Calculated properties

formula, space group, system, method, mean atomic volume [A^3/atom], observed
cubic Sr₂ZrTiO₆, No. 225, under uniaxial strain of +3% in the [111] direction, rigid-ion Morse (force field), 13.3, -
VWN2, P63/mmc, -, DFT-PBE, 9.4, -
orthorhombic Mg₂ScTa, No. 25, -, DFT (LDA), 19.4, -
cubic Sb, No. 221, pressurized to 2 GPa, PET-OMat-S (machine-learned potential), 28.8, Sb (Pm-3m) at ambient pressure: volume 31.55 Å³/atom (diffraction)
trigonal WNb₂C₃, No. 164, pressurized to 5 GPa, CHGNet 0.3.0 (machine-learned potential), 10.9, -
monoclinic MgCo₃O₄, No. 6, -, rigid-ion Morse (force field), 12.0, -
tetragonal SrAl₂HfO₆, No. 121, -, DFT (LDA), 9.8, -
tetragonal AgAu₂N, No. 123, "(001) biaxial strain, ε = +1%", SCAN, 19.5, -
orthorhombic ZnMn₅Ir₂, No. 38, -, MACE-MPA-0 (machine-learned potential), 12.9, -
Ni3Ga, Fm-3m, -, DFT (LDA), 10.7, -
monoclinic YInAlN₃, No. 12, -, PET-OMat-S+D3(BJ) (machine-learned potential), 11.7, -
Fe2CoMn, R3m, -0.5% biaxial strain in the (0001) plane, MEAM (force field), 11.6, -